crystal & symmetry & case & method & remark & result & measured \\
\hline
GaGeO3 & P-31m & Si substituting for Ga, 1 in 6 & DFT-PBEsol & - & calculated widest gap near the Fermi level 1.992 eV; calculated gap between filled and empty levels 0.000 eV & - \\
orthorhombic GeSiCSn & I2$_{1}$2$_{1}$2$_{1}$ & - & DFT-HSE06 & - & calculated widest gap near the Fermi level 0.988 eV; calculated gap between filled and empty levels 0.988 eV & - \\
fergusonite LaNbO$_{4}$ & C2/c & $\mathrm{Se_{Nb}}$ center, 1 in 4 & DFT-HSE06 & - & calculated widest gap near the Fermi level 2.102 eV; calculated gap between filled and empty levels 2.102 eV; net spin moment of the cell 1 μB; largest spin moment on one atom 0.276 μB & LaNbO4 (C2/c): optical gap = 4.35 eV (from a fit that allows for excitons, at an unstated temperature, by diffuse reflectance, on a powder) \\
Ga8PAs5Sb2 & Pmm2 & - & LC-ωPBE & - & calculated widest gap near the Fermi level 5.395 eV; calculated gap between filled and empty levels 5.395 eV & - \\
monoclinic Li$_{3}$TaO$_{4}$ & P2/c & - & DFT-HSE06 & - & calculated widest gap near the Fermi level 6.189 eV; calculated gap between filled and empty levels 6.189 eV & Li3TaO4 (alloy, Fm-3m): band gap = 4.65 eV \\
monoclinic Al$_{6}$P$_{3}$As$_{2}$Sb & Pm & - & DD-RSH-CAM & - & calculated widest gap near the Fermi level 1.296 eV; calculated gap between filled and empty levels 1.296 eV & - \\
HfTi2GeO8 & Pmm2 & - & DFT-HSE06 & - & calculated widest gap near the Fermi level 3.503 eV; calculated gap between filled and empty levels 3.503 eV & - \\
InGa6P2As5 & Imm2 & neutral Cu interstitial, 28-atom cell & DFT-HSE06 & - & calculated widest gap near the Fermi level 0.999 eV; calculated gap between filled and empty levels 0.000 eV & - \\
Zn4SSeTe2 & Pmm2 & - & HISS & - & calculated widest gap near the Fermi level 2.224 eV; calculated gap between filled and empty levels 2.224 eV & - \\
AgCN4H4 & P-1 & neutral N-on-Ag antisite, 40-atom cell & B3PW91 & doubtful & calculated widest gap near the Fermi level 1.986 eV & - \\
orthorhombic La$_{3}$InO$_{6}$ & Cmc2$_{1}$ & - & DD-PBE0 & - & calculated widest gap near the Fermi level 4.974 eV; calculated gap between filled and empty levels 4.974 eV & - \\
tetragonal SnGe$_{4}$SiN$_{8}$ & I$\bar{4}$ & - & TASK & - & calculated widest gap near the Fermi level 2.928 eV; calculated gap between filled and empty levels 2.928 eV & - \\
monoclinic In$_{7}$GaTe$_{2}$Se$_{6}$ & Pm & - & HSE06+D3(BJ) & - & calculated widest gap near the Fermi level 0.902 eV; calculated gap between filled and empty levels 0.902 eV & - \\
triclinic Cs$_{2}$GeSe$_{4}$ & P$\bar{1}$ & neutral $\mathrm{Va_{Cs}}$ center (site 1 of 2), 28-atom cell & DFT-PBEsol & - & calculated widest gap near the Fermi level 1.530 eV; calculated gap between filled and empty levels 0.000 eV & - \\
CuBSSe & Cc & P substituting for S, 1 in 10 & r²SCAN+D3(BJ)-ATM & - & calculated widest gap near the Fermi level 1.525 eV; calculated gap between filled and empty levels 0.000 eV & - \\
In2Al2PSb3 & P1 & Si substituting for Sb (site 1 of 3), 1 in 12 & DFT (LDA) & - & calculated widest gap near the Fermi level 0.285 eV; calculated gap between filled and empty levels 0.000 eV & - \\
monoclinic TaNbO$_{5}$ & C2/m & $\mathrm{W_{Nb}}$ center, 1 in 4 & DFT-r2SCAN & - & calculated widest gap near the Fermi level 2.182 eV; calculated gap between filled and empty levels 0.000 eV & - \\
InGa3Te4 & P63mc & Sn substituting for Ga (site 1 of 3), 1 in 18 & HSE06+D3(BJ) & - & calculated widest gap near the Fermi level 0.424 eV; calculated gap between filled and empty levels 0.000 eV & - \\
rhombohedral Mg$_{2}$Zn$_{3}$SSe$_{4}$ & R3m & neutral $\mathrm{Va_{Mg}}$ center (site 2 of 2), 40-atom cell & DFT-HSE06 & - & calculated widest gap near the Fermi level 1.856 eV; calculated gap between filled and empty levels 0.075 eV; net spin moment of the cell 2 μB; largest spin moment on one atom 0.315 μB & - \\
monoclinic BaAgInP$_{2}$ & C2/m & neutral $\mathrm{Va_{Ba}}$ center, 30-atom cell & SCAN+rVV10 & - & calculated widest gap near the Fermi level 0.260 eV; calculated gap between filled and empty levels 0.000 eV & - \\
wurtzite ZnS & P63mc & - & TPSSh & - & calculated widest gap near the Fermi level 3.064 eV; calculated gap between filled and empty levels 3.064 eV & band gap = 3.91 eV (2H, 2 K, gap at Gamma) \\
orthorhombic InAl$_{7}$As$_{8}$ & Pmm2 & $\mathrm{Zn_{In}}$ center, 1 in 4 & r²SCAN+rVV10 & - & calculated widest gap near the Fermi level 1.540 eV; calculated gap between filled and empty levels 0.000 eV & - \\
trigonal Hf$_{2}$ZrTiS$_{8}$ & P3m1 & neutral $\mathrm{Zr_{Hf}}$ center (site 1 of 2), 36-atom cell & HISS & - & calculated widest gap near the Fermi level 1.604 eV; calculated gap between filled and empty levels 1.604 eV & - \\
orthorhombic BaCaSn$_{2}$O$_{6}$ & Pmn2$_{1}$ & $\mathrm{S_{O}}$ center (site 1 of 4), 1 in 24 & RS-DDH & - & calculated widest gap near the Fermi level 2.977 eV; calculated gap between filled and empty levels 2.977 eV & - \\